Computed values

At the r2SCAN level, MgMn2Cl6 (C2/m) (remark: not the ground state) shows a largest on-site spin moment of 4.567 Bohr magnetons.
At the PBEsol level, Si substituting for Ge in ZnInGeN3 (P21) (1 in 6) shows a substitution energy E$_{sub}$ of -2.3 eV.
According to PBEsol, an Au-on-Cd substitution (Au$_\text{Cd}$) (site 2 of 2) in Cd$_2$HgMg$_3$S$_6$ (#8) (1 in every 6 substituted) has a total spin magnetic moment of the cell of 0.999 Bohr magnetons and a largest on-site spin moment of 0.226 Bohr magnetons.
According to r²SCAN+D3(BJ), a sheet of Pd2Se3 (Cmcm) (3 layers) has a calculated VBM–CBM gap of 0.4 eV.
According to r2SCAN, the (110) surface of HfZr4Ag (P4/mmm) (6.6 Å film) has an electron work function of 3.8 eV.
According to PBEsol+SOC, the (100) surface of ErPdAsP (P4/nmm) (3.9 Å film) has a largest on-site spin moment of 2.293 Bohr magnetons and a maximum absolute m$_{orb}$ over all atomic sites of 3.296 Bohr magnetons.
According to HSEsol, the (100) surface of Sc2Pt5Zn (Pbam) (11.1 Å film) has an average DOS within approximately ±0.2 eV of the Fermi level of 0.232 states/eV per atom.
At the WC level, a neutral O-site vacancy (V$_\text{O}$) (site 4 of 5) in LaMn$_2$O$_7$Sr$_2$ (#107) (supercell size: 48 atoms, reference: pure elements) (remark: doubtful: it includes the strain energy of another functional's geometry) shows a formation energy of 3.7 eV.
According to HSE06, a Ba-on-Sr substitution (Ba$_\text{Sr}$) (next to 4 Sn and 12 Zn) in Sn$_3$Sr$_2$Zn$_5$ (#35) (1 in every 6 substituted) has an average DOS within approximately ±0.4 eV of the Fermi level of 0.235 states/eV per atom.
At the HSE06 level, a Bi-on-Se substitution (Bi$_\text{Se}$) in CdSSe$_2$Zn$_2$ (#119) (1 in every 10 substituted) shows a calculated largest energy gap near the Fermi level of 0.800 eV, a calculated energy gap between occupied and unoccupied states of 0.800 eV, a total spin magnetic moment of the cell of 1 Bohr magnetons and a largest on-site spin moment of 0.241 Bohr magnetons.
According to HISS, Au$_3$Ca$_2$Y (#12) has an average DOS within approximately ±0.4 eV of the Fermi level of 0.512 states/eV per atom.
According to r²SCAN+rVV10, Bi substituting for Sn in SrSnO3 (Cmcm) (1 in 6) (remark: doubtful: it includes the strain energy of another functional's geometry) has a substitution energy E$_{sub}$ of 3.0 eV.
According to HSE06, N substituting for O (5-fold site) in CaPdO3 (Cmcm) (1 in 30) has a lattice parameter a of 3.074 Å, a b-axis length of 9.930 Å, a c-axis lattice parameter of 7.307 Å, an average distance from the impurity site to the 2 nearest atoms of 1.959 Å and a change in cell volume per atom of 0.390 %.
At the PBEsol level, Ca$_6$HfS$_8$ (#225) shows a Hill-averaged shear modulus G$_H$ of 36.61 GPa, an E$_{Hill}$ of 89.90 GPa, an elastic stiffness c11 of 119.9 GPa, an elastic stiffness c12 of 22.58 GPa, an elastic stiffness c44 of 30.24 GPa and a Poisson's ratio from the Hill-averaged bulk and shear moduli of 0.228.
According to CHGNet 0.3.0 (machine-learned potential), Bi$_2$O$_2$S(001) (#58) (9.5 Å thick film) has an E$_{surf}$ of 0.5 J/m^2.
According to PBEsol, Co$_5$Ni$_2$Rh (#59) (remark: without LO-TO splitting) has a maximum zone-center phonon frequency (no LO-TO splitting) of 297 cm⁻¹.
At the r2SCAN level, a neutral V vacancy in ScVO4 (P2/c) (48-atom cell) shows a total spin magnetic moment of the cell of 5 Bohr magnetons and a largest on-site spin moment of 1.291 Bohr magnetons.
At the LDA level, Ni$_2$SnU$_2$(100) (#127) (6.7 Å thick film) (remark: doubtful: it includes the strain energy of another functional's geometry) shows an E$_{surf}$ of 1.9 J/m^2.
At the PBEsol level, Fe7GaAl4 (P-3m1) shows a lattice parameter a of 4.043 Å, a c-axis lattice parameter of 10.09 Å, a density of 6.610 g/cm3, a nearest-neighbor distance averaged over all atoms of 2.428 Å and a minimum atomic pair distance r$_{min}$ of 2.395 Å.
According to PBEsol, AsIn$_4$Sb$_3$(010) (#12) (8.3 Å thick film) has an E$_{surf}$ of 0.5 J/m^2.
According to PBEsol, Co$_{12}$Nb$_3$Ta (#229) has an average DOS within approximately ±0.4 eV of the Fermi level of 1.088 states/eV per atom and a ΔE$_{mix}$ vs. Pm$\bar{3}$m TaCo$_3$ and Pm$\bar{3}$m NbCo$_3$ of 0.121 meV atom⁻¹.
According to HSE06, the (100) surface of In6Ga2Bi (C2/m) (9.6 Å film) has a calculated VBM–CBM gap of 0.0 eV.
According to PBEsol, NiTa(001) (#129) (11.5 Å thick film) has an E$_{surf}$ of 3.5 J/m^2.
At the HSE06 level, neutral interstitial F (F$_\text{i}$) in F$_6$Fr$_2$Ni (#225) (supercell size: 36 atoms) shows a calculated energy gap between occupied and unoccupied states of 2.220 eV, a total spin magnetic moment of the cell of 1 Bohr magnetons and a largest on-site spin moment of 0.839 Bohr magnetons.
Experimentally, undoped LaZrNO2 (Pnma) has a band gap of 2.8 eV. At the DD-PBE0 level, a neutral O interstitial in LaZrNO2 (Pnma) (40-atom cell) shows a calculated largest energy gap near the Fermi level of 2.978 eV and a calculated energy gap between occupied and unoccupied states of 2.978 eV.
According to HSE06, CuK$_2$NbS$_4$(100) (#70) (5.5 Å thick film) has a calculated smallest direct gap of 1.339 eV.
According to r2SCAN, Ca$_3$InN$_3$ (#63) has a ΔH$_f$ of -0.8 eV/atom.
According to BEEF-vdW, the (111) surface of MgGa3 (Pm-3m) (4.8 Å film) has an electron work function of 4.0 eV.
At the HSE06 level, Cu$_2$Ge(100) (#129) (9.2 Å thick film) (remark: doubtful: it includes the strain energy of another functional's geometry) shows an E$_{surf}$ of 1.1 J/m^2.
At the HSE06 level, a S-on-Se substitution (S$_\text{Se}$) (site 3 of 4) in RbSb$_2$Se$_4$ (#2) (1 in every 24 substituted) (remark: doubtful: it includes the strain energy of another functional's geometry) shows a substitution energy E$_{sub}$ of 0.0 eV.
According to rVV10, Al$_2$CO(110) (#122) (6.2 Å thick film) has an IP of 5.4 eV.
At the mBEEF level, AlBe$_2$GaN$_6$Si$_2$ (#1) shows a ΔH$_f$ of -1.3 eV/atom.